LaIrAl6 (space group P4/mmm) by HSE06 hybrid DFT → density of states within about 0.2 eV of the Fermi energy 0.264 states/eV per atom
Gd2ScInO (space group P4/mmm) by GGA-PBEsol (remark: not the ground state; doubtful) → E_f -1.51 eV per atom
Co2Al3 (space group P-3m1) by DFT-LDA → cell volume per atom 13.0 A^3/atom
platinum disulfide (space group P63mc) by r2SCAN+rVV10 → cell volume per atom 19.3 A^3/atom [measured: PtS2 (P-3m1): volume = 18.26 Å³/atom (diffraction)]
Ge5SnN8 (space group R-3m) by r2SCAN meta-GGA → crystal density 6.737 g/cc, ⟨dNN⟩ 1.941 Å, a 5.897 Å, lattice parameter c 14.58 Å, average distance from the Sn site to its 6 nearest neighbors 2.105 Å
AuAgIn3Sn (space group Pmm2), external pressure of 4.5 GPa by GAM → cell volume per atom 25.0 A^3/atom
V3Al (space group P4/mmm), ε_biax = -2.4% in the (100) plane by WC → density of states within about 0.2 eV of the Fermi energy 0.794 states/eV per atom, mean Fermi velocity ⟨vF⟩ 2.602 10⁵ m/s, E(ε) − E(0) 13.54 meV/atom, average of the two in-plane principal stresses (tension taken as positive) -6.222 GPa
BaPdSiGe2 (space group I4mm), biaxially strained by +3% in the (100) plane, cell otherwise fixed by r2SCAN meta-GGA → ⟨dNN⟩ 2.763 Å, minimum first-shell coordination distance d_min of Ge 2.570 Å, first-shell Ge bond distance (max.) 2.747 Å